First-principles data

According to LDA+U, AgCuAl<sub>2</sub>O<sub>4</sub> (No. 187) ((0001)-plane biaxial strain: -3.6%, cell clamped out of plane) has a theoretical electronic band gap of 2.08 eV.

At the MACE-MPA-0 (machine-learned potential) level, Mo3Si4Ge2 (C2) shows a v<sub>t</sub> (polycrystal) of 4.409 km/s and a Debye temperature from elastic constants of 602.9 K.

At the DFT-r2SCAN level, Mo3WN4 (P-6m2) shows a heat of formation of -0.36 eV/atom.

According to evGW0@PBEsol, NaK<sub>3</sub>TiS<sub>4</sub> (No. 215) has a theoretical electronic band gap of 3.83 eV.

Measurements on CdZn3O4 (alloy, P63mc) find a band gap of 2.46 eV (film, near-band-edge luminescence). At the PBEsol0 level, CdZn3O4 (R-3m) (remark: doubtful) shows a theoretical electronic band gap of 2.58 eV.

At the PBEsol0 level, MgHg<sub>3</sub>SSe<sub>2</sub>Te (No. 8) (+1.2% (100) biaxial strain) shows a theoretical minimum direct energy gap of 1.199 eV.

According to PBEsol+DMFT, TaNbAsSb (Pmm2) has a largest persistent d-electron local moment in the paramagnet of 0.000 μ_B and a largest instantaneous d-shell moment m<sub>inst</sub> of 1.765 μ_B.

According to r²SCAN+rVV10, Zr6ScGa2N3 (C2/m) has a N(E) within ~0.4 eV of E<sub>F</sub> of 0.711 states/eV per atom.

According to DFT-r2SCAN, ZnAl<sub>2</sub>SeTe<sub>3</sub> (No. 1) (under uniaxial strain of -2.25% in the [001] direction) has a softest optical mode frequency at q = 0 (negative if unstable) of 65.97 cm^-1, a direction-averaged optical dielectric constant of 6.942 and a polarization-averaged long-wavelength refractive index of 2.635.

At the DFT-PBEsol level, CaCrMnP<sub>2</sub> (No. 119) (-1.5% (100) biaxial strain) (remark: without LO-TO splitting) shows a highest optical phonon frequency at Γ of 427 cm^-1.

According to r²SCAN+D3(BJ), I<sub>8</sub>BrCl<sub>3</sub> (No. 1) (-1.5% (100) biaxial strain) has a unit cell dimension a of 7.302 Å, a b-axis lattice constant of 7.193 Å, a lattice parameter c of 9.443 Å, a ρ<sub>calc</sub> of 4.185 g cm⁻³, an average nearest-neighbor distance of 2.660 Å and a shortest I–neighbor distance in the first coordination shell of 2.404 Å.

According to HISS, Ba<sub>3</sub>SrGa<sub>4</sub>Si<sub>4</sub> (No. 187) has a N(E) within ~0.4 eV of E<sub>F</sub> of 0.339 states/eV per atom.